Computed values

Compound & Space group & Case & Functional & Remark & Result & experimental value \\
\hline
Y$_2$ScAlO$_6$ & R$\bar{3}$ & (11$\bar{2}$0) facet, 8.2 Å film & DFT-LDA & doubtful: it includes the strain energy of another functional's geometry & surface energy per unit area 1.51 J/m^2 & - \\
Fe$_4$Ni$_3$ & C2/m & (110) facet, 7.9 Å film & GGA-PBE & - & magnetic moment 1.81 μ_B/atom & - \\
dizirconium silicide (Zr$_2$Si) & I4/mcm & (101) facet, 6.2 Å film & GGA-PBE & - & calculated bandgap energy 0.00 eV & bulk Zr2Si (tetragonal, I4/mcm): band gap 0 eV (metallic, no gap) \\
TaMoSSe$_3$ & P3m1 & Br$_\text{S}$ defect, 1 in 4 & rev-vdW-DF2 & - & N(E) within ~0.4 eV of E$_F$ 0.487 states/eV per atom & - \\
Ga7AlAs8 & Pm & neutral As-on-Ga antisite (site 5 of 5), 32-atom cell & r2SCAN meta-GGA & - & mean radial shift ⟨Δr⟩ of the defect's first neighbours (negative if inward) 0.144 angstrom; largest host-atom relaxation distance 0.165 angstrom & - \\
AuBi2 & Fm-3m & (111) surface, 8.2 Å film & PW91 & - & work function 4.04 eV & - \\
TiSbSe$_2$Te$_2$ & Pm & freestanding sheet, 1 layer & LDA+SOC & - & N(E) within ~0.2 eV of E$_F$ 0.365 states/eV per atom & - \\
TiSiC$_2$ & P6$_3$mc & Zr$_\text{Ti}$ defect, 1 in 8 & GGA-PBEsol & - & calculated largest E$_g$ near the Fermi energy 1.047 eV; calculated gap between the highest occupied and lowest unoccupied levels 1.047 eV & - \\
L12 LaPd$_3$ & - & (111) facet, 12.2 Å film & DFT-LDA & - & N(E) within ~0.2 eV of E$_F$ 0.333 states/eV per atom & - \\
ThSbTe & P4/nmm & - & r2SCAN+D3(BJ)-ATM & - & N(E) within ~0.4 eV of E$_F$ 0.427 states/eV per atom & - \\
InGa$_2$As$_3$ & Imm2 & (010) facet, 12.2 Å film & DFT-LDA & - & ionization energy 5.07 eV & - \\
TaSiC$_2$ & R3m & (11$\bar{2}$0) facet, 9.6 Å film & GGA-PBE & - & N(E) within ~0.2 eV of E$_F$ 0.241 states/eV per atom & - \\
cuprite (red copper oxide) & - & (111) facet, 9.8 Å film & GGA-PBEsol & - & mean nearest-neighbor separation 1.829 angstrom; extent of the slab's atomic coordinates along the surface normal 8.689 angstrom; shortest interatomic distance 1.806 angstrom & - \\
HfPt$_2$Se$_5$Te & Cm & (010) facet, 5.6 Å film & GGA-PBEsol & - & work function 5.05 eV & - \\
hexagonal molybdenum monophosphide & - & (11$\bar{2}$0) facet, 9.6 Å film & GGA-PBEsol & - & N(E) within ~0.2 eV of E$_F$ 0.898 states/eV per atom & - \\
beta-manganese(II) pyrovanadate & C2/m & - & DFT-LDA & not the ground state & largest atomic spin magnetic moment 4.152 μ_B & Mn2V2O7 (alpha, triclinic, P-1): ordered moment 5.19 μB (single crystal, for Mn, 4 K, single-crystal neutron diffraction refinement) \\